DFT results

We ran LAK on ZrW2NbC4 [C2/m, No. 12] (remark: doubtful: it includes the strain energy of another functional's geometry) and found that its formation energy from the elements is -0.31 eV/atom.
When SmTi2AlN [P4/mmm, No. 123] (at 4.5 GPa) is calculated with PBEsol, the lattice parameter along the a axis is 4.134 Å, the lattice parameter c is 4.635 Å, the density is 6.020 g/cm³, the average nearest-neighbor distance ⟨dNN⟩ is 2.288 Å, the shortest bond length from Sm to its first coordination sphere is 2.317 Å and the longest center-to-vertex distance in the Sm coordination polyhedron is 2.317 Å.
When ordered CsK0.5Rb0.5Se3 [Cm, No. 8] (on the lattice of Cs2KRbTe6) is calculated with PBE0, the computed Eg^dir is 2.605 eV.
When Ag3LaGa2O6 [C2/m] (+2% uniaxial strain along [100]) is calculated with LDA, the computed energy band gap is 1.01 eV.
When C5FeO5 [C2/c] (at 4 GPa) is calculated with HSE06+D3, the lattice parameter along the a axis is 10.99 Å, the b lattice parameter is 6.317 Å, the lattice parameter c is 8.626 Å, the density is 2.296 g/cm³, the average nearest-neighbor distance ⟨dNN⟩ is 1.199 Å and the shortest bond length from Fe to its first coordination sphere is 1.764 Å. In experiments on C5FeO5 (C2/c), a = 11.71, b = 6.8, c = 9.28 Å (X-ray diffraction, on the paper's own axes).
When Zr2Pt3 [Cmcm, No. 63] is calculated with r2SCAN, the mean atomic volume is 18.0 Å³/atom.
When ordered Sr0.5Ca0.5CuAs [P-3m1, No. 164] (+0.75% uniaxial strain along [0001]) is calculated with r2SCAN, the mean transverse normal strain is -0.116 %.
We ran r2SCAN on ordered CdBe2Se1.5Te1.5 [P3m1, No. 156] (+1.6% biaxial strain in the (0001) plane) and found that its mean atomic volume is 24.2 Å³/atom.
We ran r2SCAN on LaPd2Ga [P63/mmc] and found that its formation energy from the elements is -0.88 eV/atom.
When antiperovskite Ca3SnO (+1.5% uniaxial strain along [111]) is calculated with HSE12s, the mean atomic volume is 22.8 Å³/atom. In the lab, unstrained Ca3SnO (Pm-3m) shows a volume of 22.59 Å³/atom (diffraction).
When TaCoNi [Cmcm, No. 63] is calculated with HSE06, the compression modulus is 252 GPa.
When FeH3 [Pm-3m] is calculated with r2SCAN, the mean atomic volume is 4.4 Å³/atom.
We ran r2SCAN on Ti2Mg5 [R-3m, No. 166] and found that its density is 2.506 g/cm³, its average nearest-neighbor distance ⟨dNN⟩ is 2.991 Å, its lattice parameter along the a axis is 3.080 Å, its lattice parameter c is 52.56 Å and its average distance from the Mg site to its 12 nearest neighbors is 3.106 Å.
We ran r2SCAN on K2Ga2As3 [P21/c, No. 14] and found that its harmonic average of the effective mass of holes over crystal directions is 0.414 m_0.
When full-Heusler Co2FeAl is calculated with WC, the net magnetization is 1.24 Bohr magnetons per atom. When it is measured, the saturation moment per atom is 1.323 μB (L2_1 Heusler, partly disordered, SQUID magnetometry).
We ran HSE06 on CaSe2 [C2/c, No. 15] and found that its average distance from the Se site to its first coordination shell is 2.408 Å.
When ZrAu2Al [P63/mmc, No. 194] is calculated with EAM (force field), the compression modulus is 96 GPa.
When Pb2MoO5 [I4mm] is calculated with DD-r2SCANH, the computed Eg^dir is 4.311 eV.
When Ag2V2TiSe6 [P-31m, No. 162] is calculated with MACE-MPA-0 (machine-learned potential), the formation energy from the elements is -0.61 eV/atom.
We ran r2SCAN on ZnGaAsS [R3m, No. 160] (-0.8% biaxial strain in the (0001) plane) and found that its mean atomic volume is 21.0 Å³/atom.
We ran WC on Cu3Au-type Mn3Ge (+0.8% biaxial strain in the (111) plane) and found that its net magnetization is 1.77 Bohr magnetons per atom. In experiments on unstrained Mn3Ge (D0_22, I4/mmm), the saturation moment per atom is 0.23 μB (298 K, composition Mn3.4Ge).
We ran HSE06 on Pb4SnS5 [R-3m, No. 166] and found that its computed energy band gap is 0.57 eV. When Pb0.8Sn0.2S (alloy, Pnma) is measured, the band gap is 1.22 eV (295 K, diffuse reflectance).
We ran GW (G₀W₀@r2SCAN) on RbBaCl3 [R-3, No. 148] and found that its computed Eg^dir is 8.103 eV.
When BaNiBiO6 [P312] is calculated with PBEsol, the net magnetization is 0.11 Bohr magnetons per atom.